| Crystal | Symmetry | Theory | Result |
|---|---|---|---|
| (011)-oriented GaHf3N3Th2 surface | Cmcm | DFT (r2SCAN) | WF 3.21 eV |
| ordered CsBa0.5Sr0.5Br3 | P21/c | an estimate of Ce³⁺'s light (r²SCAN+U ΔSCF and a learned potential's force constants, scaled to measurement) | estimated E_em (Ce³⁺, 5d→4f) 3.45 eV |
| Co12Zn3InN3 | R-3m | DFT (r2SCAN) | total magnetic moment per atom 0.76 μB/atom |
| CaF2NRbSr | P3m1 | hybrid DFT (HSE06) | calculated E_g (direct) 2.30 eV; calculated band gap including spin-orbit coupling 2.24 eV |